crystal, space group, case, theory, remark, result, experimental value
NbTiSn2Se8, C2/m, -, PET-OMat-S (machine-learned potential), -, V/N 26.5 Å³ per atom, -
Ta8Ge, #139, -, GGA-PBEsol, doubtful: the cell is unstable against strain in DFT, elastic stiffness c11 193.1 GPa; elastic stiffness c12 260.9 GPa; elastic stiffness c13 162.4 GPa; elastic stiffness c33 277.7 GPa; elastic stiffness c44 85.89 GPa, -
K2MgI4, #65, -, GGA-PBEsol, -, hole conductivity effective mass (directional harmonic mean) 0.878 m_0; GH 6.11 GPa; Hill-averaged Young's modulus 15.38 GPa; isotropic Poisson ratio (VRH) 0.258; longitudinal sound speed in the polycrystalline material 2.413 km s⁻¹, -
Sr2ScRuO6, #225, -, r2SCAN meta-GGA, not the ground state, lattice constant a 8.004 Å; mass density 5.405 g/cc; mean nearest-neighbor separation 2.130 Å, -
Li2TlICl2, #121, -, r2SCAN meta-GGA, -, hole conductivity effective mass (directional harmonic mean) 1.191 m_0, -
LaSO, #64, -, MACE-MPA-0 (machine-learned potential), -, V/N 19.6 Å³ per atom, volume = 19.43 Å³/atom (diffraction)
Ta6WSi, #200, -, DFT-LDA, -, density of electronic states g(E) within roughly 0.2 eV on either side of the Fermi level 0.787 states/eV per atom, -
chalcopyrite magnesium silicon arsenide, -, sheared by +2.25% between the [100] and [001] axes, SCAN, -, energy at which optical absorption first reaches 10 per micrometre 2.608 eV; optical reflectance for 589 nm light 31.38 %; real part of the complex refractive index at 589 nm 3.547; imaginary part of the refractive index at 589 nm 0.013; real part of the complex refractive index at 193 nm 1.613; imaginary part of the refractive index at 193 nm 2.453, -
PtPdSi2, Fm-3m, -, HSE06 hybrid DFT, -, calculated bandgap 0.00 eV, -
Cd2Hg3Se5, R3m, -, HSE06 hybrid DFT, -, calculated bandgap 0.35 eV, -
Mg2Mn2S3Te, Cm, spins 120° spiral, LDA+U, -, highest spin moment of any atom 4.231 μB; ΔE vs. the calculation with initially parallel spins -75.56 meV per Mn atom, -
C22H4F8O2, #2, external pressure of 4 GPa, rVV10, -, calculated smallest direct gap 1.663 eV, -
Ca2Sb3AsP2, P1, -, PET-OMat-S (machine-learned potential), -, wavenumber of the lowest-lying optical phonon at the Brillouin zone centre (negative if imaginary) 58.20 cm-1, -
C22H24S2, #2, external pressure of 1.5 GPa, M08-SO, -, calculated bandgap 5.65 eV, -
SiH4, C2/c, at 6 GPa, HSE06+D3, -, energy at which optical absorption first reaches 10 per micrometre 7.164 eV; optical reflectance for 589 nm light 8.725 %; real part of the complex refractive index at 589 nm 1.838; imaginary part of the refractive index at 589 nm 0.000; real part of the complex refractive index at 193 nm 2.351; imaginary part of the refractive index at 193 nm 0.003, -
ordered Cd0.4Zn0.6S0.2Te0.8, #160, sheared by +4.5% between the [1-100] and [11-20] axes, HSE06 hybrid DFT, -, calculated bandgap 1.01 eV, -
Mn2V3GaS8, #166, -, HISS, not the ground state; doubtful, calculated bandgap 1.75 eV, -
CoNiP, #129, "(100) biaxial strain, ε = -1.5%", PBEsol+DMFT, -, largest long-lived d-shell local moment in the paramagnetic state 0.052 μB; largest instantaneous d-shell magnetic moment 1.376 μB; m*/m_band 1.300, -
BiPOS2, P4/nmm, at 2 GPa, SevenNet-0+D3(BJ) (machine-learned potential), -, V/N 18.2 Å³ per atom, -
NiNbGe2, #129, ferromagnetically ordered, AM05, -, magnetization M 0.06 μB/atom, -
SrMnAlIn2, #123, -, PET-OMat-S (machine-learned potential), not the ground state; without LO-TO splitting, maximum zone-center phonon frequency (no LO-TO splitting) 405 cm-1, -
TiRu6Si5, #65, -, MACE-MPA-0 (machine-learned potential), -, V/N 12.9 Å³ per atom, -
Y2Cu4As5, #139, -0.8% uniaxial strain parallel to [110], r2SCAN meta-GGA, -, average strain perpendicular to the loading direction 0.260 %, -
Fe3Ni, Immm, on the lattice of Fe3Pt, GGA-PBEsol, -, "density of electronic states g(E) within roughly 0.2 eV on either side of the Fermi level 1.043 states/eV per atom; mean Fermi velocity ⟨vF⟩ 2.507 10⁵ m/s; DOS spin polarization near EF -68.04 %; highest spin moment of any atom 2.691 μB; magnetocrystalline anisotropy energy (MAE, easy axis positive) -0.032 meV/atom; K_MCA (> 0 for an easy axis) -0.410 MJ/m³", -